Computed values

monoclinic CaCu₂ZrS₄ in Pc, +3.6% biaxial strain parallel to (100) / DFT (PBEsol) / strain energy E_s: 19.25 meV atom⁻¹ / average of the two in-plane principal stresses (tension taken as positive): 4.597 GPa
epsilon-Ti2N in P42/mnm, -0.8% biaxial strain in the (001) plane / DFT (LDA) / mean atomic volume: 11.7 Å^3/atom; vs experimental value: unstrained Ti2N (P42/mnm): volume 12.37 Å³/atom (diffraction)
orthorhombic NdGeSi in Imma, -1.5% biaxial strain parallel to (001) / DFT (PBE) / longest center-to-vertex distance in the Si coordination polyhedron: 2.472 Å / strain perpendicular to the (001) plane: 2.316 %
2H-LiNbS₂, under 8 GPa pressure / HSE06@PBE / computed smallest direct gap: 2.061 eV
cubic sodium hydride (NaH) in Fm3̄m, (001)-plane biaxial strain: -2.25%, cell clamped out of plane / DFT (PBEsol) / strain energy E_s: 2.954 meV atom⁻¹ / average of the two in-plane principal stresses (tension taken as positive): -1.546 GPa
NbWSe₃S, two-dimensional (2D) nanosheet / DFT (PBEsol) / vacuum work function: 5.54 eV
tetragonal HfPbGe₂ in P4̄m2 / DFT (PBEsol) / density ρ: 7.393 g/cm^3 / nearest-neighbor distance averaged over all atoms: 2.655 Å / unit cell dimension a: 4.425 Å / c: 6.091 Å / average Hf-site bond length (4 nearest neighbors): 2.622 Å
tetragonal Sr₂HfSnO₆ in P4/mbm / MACE-MPA-0 (machine-learned potential) / highest zone-center phonon frequency of the computed cell: 778.2 cm⁻¹ / energy difference ΔE with respect to the I4/m ordered configuration: 10.54 meV atom⁻¹
ZrO2 in C2/m / HSE03 / computed electronic band gap: 5.69 eV; vs experimental value: ZrO2 (phase not stated): band gap 5.83 eV
trigonal InScNP in P3m1, +0.75% biaxial strain parallel to (0001) / hybrid DFT (HSE06) / computed electronic band gap: 1.62 eV
monoclinic KMnS₂ in C2/c, uniaxial [100] strain of +1.6%, laterally clamped / DFT (PBEsol) / maximum local spin moment: 1.684 μ_B
orthorhombic TiNbS₄ in Cmmm / DFT (PBE) / mean density of states in a window of roughly ±0.2 eV centred on E_F: 0.486 states/eV per atom
rhombohedral Cs₂TeBr₃I₃ in R3m / DFT (PBEsol) / computed smallest direct gap: 1.779 eV
Sr2CeWS6 in P4/mmm / DFT (PBEsol) / unit cell dimension a: 4.962 Å / c: 9.921 Å / density ρ: 4.701 g/cm^3 / nearest-neighbor distance averaged over all atoms: 2.634 Å / minimum first-shell distance around W: 2.349 Å / longest center-to-vertex distance in the W coordination polyhedron: 2.481 Å
tetragonal V₃Fe₃Co₂ in P4̄m2 / DFT (LDA) / mean density of states in a window of roughly ±0.2 eV centred on E_F: 1.126 states/eV per atom / DOS spin polarization near E_F: -11.29 % / maximum local spin moment: 2.018 μ_B
rhombohedral In₃SbTe₆ in R3m / rev-vdW-DF2 / mean atomic volume: 31.4 Å^3/atom
rhombohedral ordered Ga₀.₅Al₁.₅O₃ in R3 / DFT (r2SCAN) / average electron effective mass: 0.40 mₑ
Na2PtH4 in I4/mmm, -3% biaxial strain in the (100) plane / DFT (PBEsol) (remark: doubtful) / orientationally averaged effective hole mass (harmonic average): 1.893 mₑ
Sb2Se2Te in R-3m / PBE+D3 (remark: without LO-TO splitting) / top zone-centre optical mode: 188 cm⁻¹
tetragonal ordered PbTi₀.₅Zr₀.₅O₃ in P4/mmm, at the lattice parameters of Pb₂HfZrO₆ / DFT (PBEsol) / computed electronic band gap: 2.18 eV
GeHfO4 in P-3m1, P3m1 order with 38% unlike pairs / r2SCAN+rVV10 / formation enthalpy: -2.49 eV/atom
NiAl in C2/m, -1% biaxial strain in the (010) plane / PET-MAD-S 1.6 (machine-learned potential) / mean atomic volume: 12.1 Å^3/atom; vs experimental value: unstrained NiAl (Pm-3m): volume 11.96 Å³/atom (diffraction)
tetragonal MoCu in P4/mmm / DFT (PBE) (remark: without LO-TO splitting) / top zone-centre optical mode: 243 cm⁻¹
tetragonal ordered SnTe₀.₅S₀.₅ in P4/mmm / MACE-MPA-0 (machine-learned potential) (remark: without LO-TO splitting) / top zone-centre optical mode: 110 cm⁻¹
trigonal CaPb₂Bi₂ in P3̄m1 / PET-OMAD-S (machine-learned potential) / mean atomic volume: 34.6 Å^3/atom
cubic BAs in F-43m, +0.5% biaxial strain in the (001) plane / DFT (PBE) / static relative permittivity: 10.0
tetragonal YSc₂InN₄ in I4̄m2 / DFT (PBEsol) / softest optical mode frequency at q = 0 (negative if unstable): 138.7 cm⁻¹
cubic double perovskite Ba₂BiTaO₆, uniaxial strain ε = +0.75% along [001] / DFT (PBEsol) / computed smallest direct gap: 2.635 eV; vs experimental value: Ba2BiTaO6 (R-3): band gap 3.2 eV (film, 40 nm, optical absorption)
orthorhombic Pb₂SbTaO₆ in Pmm2 / DFT (PBE) / orientationally averaged effective hole mass (harmonic average): 1.176 mₑ
orthorhombic TaWMo₂S₈ in Pmm2, uniaxial [100] strain of +3.6%, laterally clamped / GFN1-xTB (tight binding) / mean density of states in a window of roughly ±0.4 eV centred on E_F: 0.281 states/eV per atom / strain energy E_s: 10.54 meV atom⁻¹ / uniaxial stress (tension positive): 5.080 GPa
tetragonal Ba₃HfZr₂O₉ in P4/mmm / DFT (r2SCAN) / mean atomic volume: 14.7 Å^3/atom
chalcopyrite copper gallium sulfide / PET-MAD-S 1.6 (machine-learned potential) / mean atomic volume: 18.6 Å^3/atom; vs experimental value: volume 18.75 Å³/atom (diffraction)